Calculated properties

Within DFT-LDA, Al$_{2}$TeSe (No. 156) is found to have a calculated VBM–CBM gap of 0.80 eV. CuSn$_{2}$ZnO$_{4}$ (No. 99) was studied in r²SCAN+rVV10, where its density equals 6.334 g/cm3, its mean nearest-neighbor separation equals 2.030 angstrom, its lattice parameter along the a axis equals 3.805 angstrom, its c-axis lattice parameter equals 7.794 angstrom and its mean Cu-site bond distance (CN = 4) equals 1.931 angstrom. Within rev-vdW-DF2, BN (No. 42) (3 GPa) is found to have a maximum distance from N to its first-shell neighbors of 1.446 angstrom and a dilatation ΔV/V of -6.290 %. Within MACE-MPA-0 (machine-learned potential), Sr3SnTi2O9 (Cmmm) (+2.4% biaxial strain in the (001) plane, other dimensions held) is found to have a strain energy per atom of 16.44 meV per atom and an average in-plane normal stress (+ tensile, − compressive) of 7.998 GPa. Within DFT (PBE), AlTaO$_{4}$ (No. 36) ((001) plane strained biaxially by +0.75%) (remark: doubtful) is found to have an orientationally averaged effective hole mass (harmonic average) of 1.189 mₑ. K$_{3}$ClI$_{2}$ (No. 164) ((11-20) plane strained biaxially by -1.2%) was studied in r2SCAN meta-GGA, where its strain component in the direction normal to (11-20) equals 0.992 %. Cu$_{3}$Se$_{2}$Te (No. 156) (+2% (0001) biaxial strain, out-of-plane dimension fixed) was studied in RPBE, where its N(E) within ~0.4 eV of E$_{F}$ equals 0.364 states/eV per atom. Within DFT-LDA, ZrBr4 (P2/c) (+3% biaxial strain in the (001) plane) is found to have an atomic volume of 30.4 Å³ per atom. AlBAs$_{2}$ (No. 24) (uniaxial strain ε = -3% along [001]) was studied in r2SCAN meta-GGA, where its lattice parameter along the a axis equals 5.298 angstrom, its lattice constant b equals 5.400 angstrom, its c-axis lattice parameter equals 19.84 angstrom, its density equals 4.392 g/cm3, its mean nearest-neighbor separation equals 2.192 angstrom and its shortest center-to-vertex distance in the As coordination polyhedron equals 2.112 angstrom. Within PBE+D3(BJ), Zn$_{2}$PCl (No. 156) ((0001) plane strained biaxially by -3.6%) is found to have a strain component in the direction normal to (0001) of 1.935 %. Co2PtNi (C2/m) was studied in EAM (force field), where its wavenumber of the lowest-lying optical phonon at the Brillouin zone centre (negative if imaginary) equals 105.1 cm-1. cubic SrHfO$_{3}$ was studied in MS2 (remark: doubtful: it includes the strain energy of another functional's geometry), where its energy relative to the P4/mbm phase equals 18.22 meV per atom. Within PBE+D3(BJ), W$_{2}$S$_{3}$Se (No. 164) is found to have a calculated VBM–CBM gap of 0.70 eV. Measurements on CoAl2O4 (Fd-3m) find a band gap of 3.9 eV (powder, nanostructure, diffuse reflectance). cobalt blue (CoAl$_{2}$O$_{4}$) ((001) plane strained biaxially by +2.4%) was studied in PBE+U, where its calculated VBM–CBM gap equals 3.82 eV. YSc$_{2}$Al$_{2}$N$_{5}$ (No. 166) was studied in MACE-MPA-0 (machine-learned potential), where its VRH shear modulus G equals 123.1 GPa, its Young's modulus (Voigt–Reuss–Hill average) equals 307.4 GPa, its elastic stiffness c11 equals 380.7 GPa, its elastic stiffness c12 equals 133.6 GPa, its elastic stiffness c13 equals 88.95 GPa and its elastic stiffness c33 equals 446.4 GPa. Sn7Si (Cm) (+1.5% biaxial strain in the (001) plane) was studied in r²SCAN+D3(BJ), where its N(E) within ~0.2 eV of E$_{F}$ equals 0.049 states/eV per atom.